DFT results

ordered PbZr0.5Ti0.5O3 in I4mm, No. 107, +1% uniaxial strain along [100]
functional: PBE
computed energy gap: 2.3 eV

NiCuAl2 in Cmmm, No. 65
functional: PBE
remark: doubtful: it includes the strain energy of another functional's geometry
formation enthalpy: -0.3 eV atom⁻¹

Sc2YGa2N5 in R3m, No. 160
functional: PET-OMat-S (machine-learned potential)
compression modulus: 181 GPa

LaHf3Bi5 in P-62m, No. 189
functional: PBE
density of electronic states g(E) within roughly 0.2 eV on either side of the Fermi level: 0.531 states/eV per atom

Ni2In2SnSb in P-4m2
functional: MACE-MPA-0 (machine-learned potential)
stiffness matrix element C44: 26.22 GPa

K4BiSbO5 in Amm2, No. 38
functional: MACE-MPA-0 (machine-learned potential)
formation enthalpy: -1.5 eV atom⁻¹

K2NiF4-type dicalcium germanate
functional: MACE-MPA-0 (machine-learned potential)
total-energy difference E − E_P21/c: 108.4 meV/atom

RuNi2Sn in Fm-3m, No. 225
functional: MACE-MPA-0 (machine-learned potential)
stiffness matrix element C11: 159.7 GPa
stiffness matrix element C12: 196.6 GPa
stiffness matrix element C44: 84.45 GPa

Cu2GaAlO4 in P-3m1, -1% biaxial strain in the (0001) plane
functional: r2SCAN
computed Eg (direct): 2.658 eV

Ca3SO6 in P21/m, No. 11
functional: rev-vdW-DF2
me*: 0.53 m_e

ordered ZnZr0.5Ti0.5O3 in C2/m, No. 12, -2% biaxial strain in the (001) plane
functional: rigid-ion Morse (force field)
E_strain: 8.152 meV/atom
mean in-plane normal stress in the tension-positive convention: -5.252 GPa

LuCo4Ni in P-6m2, No. 187
functional: PBE
formation enthalpy: -0.2 eV atom⁻¹

lithium indate in R-3m, No. 166, -1.5% uniaxial strain along [0001]
functional: PBEsol
E_strain: 1.210 meV/atom
uniaxial stress (+ tensile, − compressive): -2.013 GPa

TaVO5 in P21/m, No. 11, at 5 GPa
functional: r2SCANh
computed energy gap: 2.7 eV

TiHfCN in P4/mmm, No. 123, +1% biaxial strain in the (001) plane
functional: LDA
cell volume per atom: 11 Å^3/atom

Sn2Si3Ge5 in I-4m2
functional: MS2
me*: 0.23 m_e

CoNi2Sn6 in I4/mmm
functional: PBE
density of electronic states g(E) within roughly 0.2 eV on either side of the Fermi level: 0.396 states/eV per atom

FeNi2O4 in Fd-3m, No. 227, +1.5% biaxial strain in the (001) plane
functional: r2SCAN+rVV10
remark: doubtful
density of electronic states g(E) within roughly 0.4 eV on either side of the Fermi level: 0.766 states/eV per atom

cubic BaZrO3 in Pm-3m
functional: PBE0
computed energy gap: 5.3 eV
measured: optical gap = 4.76 eV (assuming an indirect gap, at an unstated temperature, from a Tauc plot of transmission, on a single crystal)

PbSiBi2 in P3m1, No. 156
functional: PBEsol
mass per unit volume: 8.200 g/cm^3
average nearest-neighbor distance: 2.953 Å
a-axis length: 4.724 Å
unit cell dimension c: 6.844 Å
average first-shell bond length around the Bi site: 2.893 Å

C54 TiSi2 in Fddd, -1% uniaxial strain along [001]
functional: PET-OMat-S (machine-learned potential)
cell volume per atom: 14 Å^3/atom
measured: unstrained TiSi2 (Fddd): volume = 14.14 Å³/atom (diffraction)

ordered Sn0.75Ge0.25 in P-4m2, No. 115, -1.6% biaxial strain in the (001) plane
functional: PET-OMAD-S (machine-learned potential)
lowest Γ-point phonon frequency excluding acoustic modes (imaginary reported as negative): 37.24 cm^-1

RbAg3Fe4F12 in Pm, No. 6
functional: r2SCAN
largest local spin magnetic moment μ_spin: 3.690 μB

ZnSnO2 in P4mm, No. 99
functional: vdW-DF-cx
me*: 0.51 m_e